Calculated properties

At the DFT (r2SCAN) level, Ag2InGaO4 (R-3m) shows a V/N of 13.3 Å^3/atom.
At the r2SCAN+U level, In3MoO7 (P21) shows a frequency of the lowest-lying optical mode of 50 cm^-1.
At the DFT (r2SCAN) level, Cu2CdGeSeS3 (Cm, monoclinic) shows an electron-phonon coupling strength calculated with r2SCAN at a hole concentration of 0.1 per atom of 0.26, an Allen–Dynes log-average phonon frequency (0.1 holes/atom, r2SCAN) of 13.4 meV, an anisotropic T$_{c}$ at a doping of 0.1 holes per atom (r2SCAN) of 0.0 K and a r2SCAN T$_{c}$ for p-type doping of 0.1 holes per atom of 0.0 K.
According to r2SCAN+rVV10, KAgGeF$_{6}$ (P312) has a V/N of 16.1 Å^3/atom.
At the DFT (r2SCAN) level, Pd$_{7}$Ag (Fm-3m) shows a maximum local moment m$_{max}$ of 0.30 Bohr magnetons, a μ$_{0M}$ of 0.19 T, an absolute value of the spin polarization at E$_{F}$ of 36 % and an energetic preference for ferromagnetism over the lowest-lying alternative ordering of 5 meV per magnetic atom.
At the DFT (r2SCAN) level, the (20-21) surface of LuHgIn (P-62m) shows a surface energy per unit area of 0.94 J/m2.
At the HSE06 with independent particles, at long wavelengths level, Ba$_{2}$SrTeO$_{6}$ (R-3) shows a static-limit birefringence Δn(0) at the HSE06 independent-particle level of 0.011 and a static refractive index (HSE06, independent-particle approximation) of 1.85.
According to Meep, on r2SCAN with the gap of HSE06, CuCrSnS$_{4}$ (Imma) (gap: HSE06, wavelength: 248, period: 100, width: 30, height: 200) has a WGP extinction ratio at 248 nm of 53.5 dB and a wire-grid polarizer transmittance at 248 nm of 32 %.
At the DFT (r2SCAN) level, orthorhombic MgSiN2 (Pna21) shows a BTE-calculated LTC along the a axis at 300 K using r2SCAN of 53.65 W/(m K), a κ$_{lat}$,b (300 K, BTE, r2SCAN) of 60.83 W/(m K), a c-axis lattice thermal conductivity at 300 K from the Boltzmann transport equation with r2SCAN of 60.41 W/(m K), a mean free path above which phonons carry half of the heat at 300 K (Boltzmann transport, r²SCAN) of 215.6 nm, an average lattice thermal conductivity κ$_{L}$ at 300 K without isotope scattering (Boltzmann transport equation, r2SCAN) of 61.00 W/(m K) and a r2SCAN BTE 4ph share of heat-carrying phonon scattering at T = 300 K of 2.0 %. In the lab, it shows a thermal conductivity of 23 W/(m K) (ceramic, 300 K) and a thermal conductivity of 23 W/(m K) (polycrystal, 300 K).
According to DFT (r2SCAN), NiZnAl$_{4}$ (I4$_{1}$/amd) has a V/N of 16.0 Å^3/atom.
At the DFT (r2SCAN) level, ilmenite-type magnesium metagermanate (temperature: 300) shows a c-axis lattice thermal conductivity at 300 K from the Boltzmann transport equation with r2SCAN of 14.66 W/(m K).
At the r2SCAN+rVV10 level, the (121) surface of olivine-type Cd2GeO4 (Pnma) (remark: perhaps lowered by a distortion) shows a surface energy per unit area of 1.13 J/m2.
According to Boltzmann equation in r2SCAN, scheelite zirconium orthogermanate has a ratio of coherence conductivity κ$_{c}$ to total lattice thermal conductivity κ$_{L}$ at 300 K (BTE with the r2SCAN functional) of 2.94 %, a ratio of maximum to minimum directional lattice thermal conductivity at 300 K from the Boltzmann transport equation with the r2SCAN functional of 1.59, a lowest directional κ$_{L}$ at 300 K (r2SCAN, phonon BTE) of 9.52 W/(m K), a r2SCAN BTE mode-averaged phonon linewidth normalized by frequency at 300 K of 1.10 % and a BTE-calculated mean phonon thermal conductivity κ$_{ph}$ at 300 K using the r²SCAN functional of 13.25 W/(m K).
According to hybrid DFT (HSE06), CuZn$_{3}$InS$_{5}$ (P1) has a calculated min. direct gap of 2.22 eV and a calculated SOC-corrected band gap of 2.22 eV.
At the r2SCAN+U level, V3Si2O8 (Pc) shows a magnetization M of 0.00 μ_B/atom.
At the Boltzmann equation in the hybrid HSE06, with Li's mass set to 87.6 level, LiGeBO$_{4}$ (I-4) (temperature: 300, mass of: Li, mass: 87.6) shows a direction-averaged lattice thermal conductivity κ$_{lat}$ at 300 K from the HSE06 phonon BTE with one element's atomic mass altered of 8.26 W/(m K), a maximum directional κ$_{lat}$ at T = 300 K from the phonon BTE with HSE06 force constants and an artificial mass for one element of 8.46 W/(m K), a lattice thermal conductivity along the least conductive direction at 300 K (BTE, HSE06, atomic mass of one element changed) of 7.85 W/(m K), a ratio of maximum to minimum directional lattice thermal conductivity at 300 K from the Boltzmann transport equation with HSE06 and a modified atomic mass for one element of 1.08, an average κ$_{L}$ without isotope scattering at 300 K (HSE06 BTE, one element's mass modified) of 8.60 W/(m K) and a mean frequency-normalised phonon broadening at 300 K from HSE06 Boltzmann transport with one element's atomic mass artificially changed of 1.25 %.
According to r2SCANh, GaAs$_{3}$O$_{6}$ (Cmc2$_{1}$) has a V/N of 15.5 Å^3/atom.
According to DFT (r2SCAN), Mn$_{2}$CrO$_{6}$ (P-31m) has a density ρ of 5.23 g/cm^3, a formation energy ΔE$_{cp}$ relative to the most competing phases of 60 meV per atom and a cohesive energy E$_{c}$ of 5.01 eV atom⁻¹.
According to a photodiode's simulation (drift-diffusion, with HSE06's gap and AMSET on r2SCAN's bands), HfGe$_{2}$O$_{6}$ (C2/c) (wavelength: 155, thickness: 2000, diameter: 50, bias: 3, gap: HSE06, bands: semilocal) has a photodetector bandwidth of 3.81 GHz, a quantum efficiency η at λ = 155 nm of 100 %, an efficiency-bandwidth product of 3.81 GHz and a saturation photocurrent per unit area of 246.1 A/cm².
At the full matrix elements in PBEsol, on HSE06's bands level, MgAl$_{2}$SiN$_{4}$ (Pmn2$_{1}$) (carriers: holes) shows a full-matrix-element hole mobility of 22 cm²/Vs.
At the r2SCAN+rVV10 level, the (10-3) face of BiSb$_{3}$S$_{6}$ (P2$_{1}$/m) shows a surface energy per unit area of 0.33 J/m2.
At the DFT (r2SCAN) level, the (102) surface of CuBe2GaSe4 (I-42m) shows a surface energy per unit area of 0.48 J/m2.
At the hybrid DFT (HSE06) level, LiVF$_{3}$ (R3c) (temperature: 300) shows a Γ$_{4ph}$/Γ$_{total}$ of heat-carrying modes (300 K, BTE, HSE06) of 27.9 % and a phonon mean free path at 50% cumulative lattice thermal conductivity at 300 K (BTE, HSE06) of 9.4 nm.
According to r2SCAN+rVV10, Sb8Te3 (R-3m) has a magnetization M of 0.00 μ_B/atom.
According to a thermal average over PBEsol's bands (fitted to HSE06's), ordered Ba$_{0.5}$Ca$_{0.5}$Br$_{2}$ (P2/c) has an electron conductivity mass m*$_{c}$ from the HSE06 band structure of 0.372 m_e.
At the DFT (r2SCAN) level, the (0001) face of NbW$_{4}$ (R-3m) shows a surface energy per unit area of 3.63 J/m2.
At the DFT (r2SCAN) level, the (30-31) face of Fe$_{3}$InGe$_{2}$ (P6/mmm) shows a surface energy per unit area of 1.37 J/m2.
At the r2SCAN+D4 level, Bi$_{8}$Te$_{3}$ (R-3m) shows a bulk modulus B of 32 GPa.
At the DFT (PBEsol) level, Fe5Ge2 (C2/m) shows an average transport spin polarization P (phonon scattering only) of 83 %, a highest spin polarisation of the phonon-limited conductivity along any direction of 88 %, an unsigned mean current spin polarisation with phonon scattering alone of 83 % and an e-ph-limited resistivity at 300 K, minimised over current direction of 26.78 μΩ cm.
According to DFT (r2SCAN), Ba3Ru2TaO9 (P63/mmc) has a lowest plasma frequency ω$_{p}$ along any direction of 0.67 eV, a maximum plasma frequency over all directions of 0.80 eV, an a-axis plasma frequency of 0.80 eV, a Drude plasma frequency for E ∥ b of 0.80 eV, a Drude plasma frequency for E ∥ c of 0.67 eV and a square root of the Fermi-surface average of v_F² of 1.14 10⁵ m/s.
At the r2SCAN+U level, Cs$_{4}$FeMo$_{3}$O$_{12}$ (Cc) shows a bulk modulus B of 28 GPa.
At the DFT (r2SCAN) level, the (100) face of InGaSeS$_{2}$ (Cc) (remark: perhaps lowered by a distortion) shows a surface energy per unit area of 0.37 J/m2.